Compound & Space group & System & measured & Theory & Remark & Result \\
\hline
beta-Sn & I41/amd & +2% biaxial strain in the (110) plane & unstrained Sn (I41/amd): volume 27.05 Å³/atom (diffraction) & GFN1-xTB (tight binding) & - & volume 23 Å³/atom \\
chalcopyrite ZnGeSb₂ & - & -1.5% equibiaxial strain in (001) & - & LDA & - & energy relative to the unstrained cell 3.458 meV/atom; mean in-plane stress, positive in tension -1.390 GPa \\
NbOsP (niobium osmium phosphide) & F4̄3m & - & - & GAM & - & lowest optical phonon at the zone centre (negative if imaginary) 233.5 cm⁻¹ \\
ScAgO₂ (scandium silver oxide) & P6₃/mmc & - & - & PBEsol & - & calculated smallest direct gap 2.724 eV \\
Sr2MgAu & Amm2 & - & - & WC & - & volume 32 Å³/atom \\
alpha′-Ga₂S₃ & Cc & - & bulk modulus 49 GPa (powder, high-pressure X-ray diffraction data of Lai et al.) & r2SCAN & - & bulk modulus 38 GPa \\
BaAgInSn₂ intermetallic & Imm2 & - & - & r²SCAN+SOC & - & volume 29 Å³/atom \\
ordered HgS₀.₂₅Se₀.₇₅ & Cm & with the lattice vectors of Cd₄SSe₃ & - & TASK & doubtful: so small a gap may close between the k-points & calculated band gap 0.1 eV \\